Calculated properties

* cadmium beryllium sulfide Cd4BeS5 (I-4, #82): a search for surface states (r2SCAN) (remark: may differ on a face or cut of like energy) calculated band gap narrowing due to unoccupied surface states 0.00 eV, calculated band gap narrowing due to occupied surface states 0.02 eV, calculated energy range of the band gap covered by surface states 0.02 eV
* KCrO2 (potassium chromite) (P6_3/mmc, #194): r2SCAN+rVV10 magnetic moment per atom 0.00 μB per atom
* CaTi2SnO6 (Amm2): G0W0 with spin-orbit coupling calculated band gap 3.59 eV
* lead magnesium fluoride PbMgF4 (Cmc2_1, #36): r2SCAN+rVV10 density ρ 6.41 g/cm3, decomposition energy (negative if stable) 16 meV atom⁻¹, cohesive energy per atom 4.63 eV atom⁻¹
* vanadium iridium silicide V6IrSi (F4_132, #210), (331) face: r2SCAN γ_surf 3.14 J m⁻²
* Fe1 N24 Si17 (Pm, #6): r2SCAN mean atomic volume 10.5 A^3/atom
* Mo4O11 (P21/c): r2SCAN mean atomic volume 15.0 A^3/atom; vs observed: volume = 14.87 Å³/atom (diffraction)
* BaIr2In9 intermetallic (P6/mmm, #191): r2SCAN+rVV10 density ρ 8.80 g/cm3, decomposition energy (negative if stable) -6 meV atom⁻¹, cohesive energy per atom 3.82 eV atom⁻¹, density of states at the Fermi energy 0.16 per eV per atom